Computed values

KSrCO₃F (P-6m2) was studied in PBE, where its volume equals 16.7 Å³ per atom. When it is measured, the volume is 16.07 Å³/atom (293 K, diffraction). Within Stillinger-Weber (force field), Cd₃SSeTe (P3m1) is found to have a volume of 28.6 Å³ per atom. Within MACE-MPA-0 (machine-learned potential), CdNiF₄ (P4/mmm) (remark: not the ground state) is found to have a volume of 11.9 Å³ per atom. BaSrZr₂O₆ (P4/mmm) (external pressure of 6 GPa) was studied in MACE-MPA-0+D3(BJ) (machine-learned potential), where its volume equals 14.3 Å³ per atom.